{"formula": "FeBN₂", "sg": "P-3m1", "case": "P = 2 GPa", "xc": "DFT-LDA", "N(E) within ~0.2 eV of EF [states/eV per atom]": 0.444}
{"formula": "RuFeAl2", "sg": "P4/mmm", "case": "at 2 GPa", "xc": "DFT (r2SCAN)", "N(E) within ~0.2 eV of EF [states/eV per atom]": 0.757, "mean Fermi speed [10⁵ m/s]": 3.657, "near-EF spin polarization [%]": -55.46}
{"formula": "dichromium triselenide (Cr₂Se₃)", "sg": "R-3", "xc": "DFT (PBEsol)", "N(E) within ~0.2 eV of EF [states/eV per atom]": 0.135, "highest spin moment of any atom [μ_B]": 2.536, "experiment": "ordered moment = 2.6 μB (for Cr, 6.5 K, quoted from the magnetic structure study of Adachi et al.)"}
{"formula": "SrGa₂Al₂", "sg": "Imm2", "xc": "PBEsol+D3(BJ)", "N(E) within ~0.2 eV of EF [states/eV per atom]": 0.231}
{"formula": "Au₃Ag₂In₂Sb₃", "sg": "Pm", "xc": "SCAN", "N(E) within ~0.2 eV of EF [states/eV per atom]": 0.317}
{"formula": "rock-salt NbC", "sg": "Fm-3m", "xc": "DFT-LDA", "N(E) within ~0.2 eV of EF [states/eV per atom]": 0.353, "mean Fermi speed [10⁵ m/s]": 8.309}
{"formula": "HfW", "sg": "R-3m", "xc": "DFT (PBEsol)", "N(E) within ~0.2 eV of EF [states/eV per atom]": 1.297, "mean Fermi speed [10⁵ m/s]": 4.779, "energy per atom referenced to the P4/mmm structure [meV/atom]": 90.01}
{"formula": "PtPdSi₂", "sg": "Pmc2₁", "xc": "PW91", "N(E) within ~0.2 eV of EF [states/eV per atom]": 0.250}
{"formula": "Ag₄PdNiSn₂", "sg": "Pm", "case": "(001)-plane biaxial strain: +1%", "xc": "revTPSS", "N(E) within ~0.2 eV of EF [states/eV per atom]": 0.400}
{"formula": "Rh₃Cu₃In₂", "sg": "R-3m", "case": "using the Rh₃Cu₃Al₂ cell parameters", "xc": "revPBE", "N(E) within ~0.2 eV of EF [states/eV per atom]": 0.627}
{"formula": "TiRe₇", "sg": "P2/m", "xc": "DFT (r2SCAN)", "N(E) within ~0.2 eV of EF [states/eV per atom]": 0.822}
{"formula": "L10 PdZn", "sg": "P4/mmm", "case": "+0.8% uniaxial strain along [001]", "xc": "rVV10", "N(E) within ~0.2 eV of EF [states/eV per atom]": 0.223, "mean Fermi speed [10⁵ m/s]": 11.12, "ΔE vs. the undeformed cell [meV/atom]": 0.177, "σ (uniaxial, tension positive) [GPa]": 0.562}
{"formula": "AgTe", "sg": "P63/mmc", "xc": "DFT (PBE)", "N(E) within ~0.2 eV of EF [states/eV per atom]": 0.625, "mean Fermi speed [10⁵ m/s]": 6.103, "energy per atom referenced to the Pnma structure [meV/atom]": 44.77}
{"formula": "AgF2", "sg": "P42/mnm", "xc": "r²SCAN+D4", "N(E) within ~0.2 eV of EF [states/eV per atom]": 0.544}
{"formula": "Ni₄SiGe₃", "sg": "Cm", "case": "-2.4% uniaxial deformation along [100]", "xc": "optB88-vdW", "N(E) within ~0.2 eV of EF [states/eV per atom]": 0.377}
{"formula": "VTiSi4", "sg": "F222", "xc": "DFT (PBE)", "N(E) within ~0.2 eV of EF [states/eV per atom]": 0.334}
{"formula": "Y₂NiSi₃", "sg": "P-6m2", "xc": "DFT (PBEsol)", "N(E) within ~0.2 eV of EF [states/eV per atom]": 0.745}
{"formula": "Hf₂ZrTiN₄", "sg": "Cm", "case": "ε_biax = +3% in the (010) plane, all other strains zero", "xc": "DFT (PBEsol)", "N(E) within ~0.2 eV of EF [states/eV per atom]": 0.379, "average in-plane stress (tensile positive) [GPa]": 17.13}
{"formula": "Pt₄SiGe₃", "sg": "Pm", "xc": "DFT (PBE)", "N(E) within ~0.2 eV of EF [states/eV per atom]": 0.462}
{"formula": "rock-salt ZrN", "sg": "Fm-3m", "xc": "AM05", "N(E) within ~0.2 eV of EF [states/eV per atom]": 0.328, "mean Fermi speed [10⁵ m/s]": 10.33}
{"formula": "SnReS₄", "case": "two-dimensional structure", "xc": "DFT (PBEsol)", "N(E) within ~0.2 eV of EF [states/eV per atom]": 0.175}
{"formula": "TaNbMo₃", "sg": "Cm", "case": "+2% uniaxial deformation along [010]", "xc": "rev-vdW-DF2", "N(E) within ~0.2 eV of EF [states/eV per atom]": 0.553, "ΔE vs. the undeformed cell [meV/atom]": 6.651, "σ (uniaxial, tension positive) [GPa]": 6.287}
{"formula": "TaWCN", "sg": "R3m", "xc": "DFT (PBE)", "N(E) within ~0.2 eV of EF [states/eV per atom]": 0.314, "mean Fermi speed [10⁵ m/s]": 6.772}
{"formula": "Zr₂HfSe₆", "sg": "I4/mmm", "case": "P = 6 GPa", "xc": "vdW-DF-cx", "N(E) within ~0.2 eV of EF [states/eV per atom]": 0.487}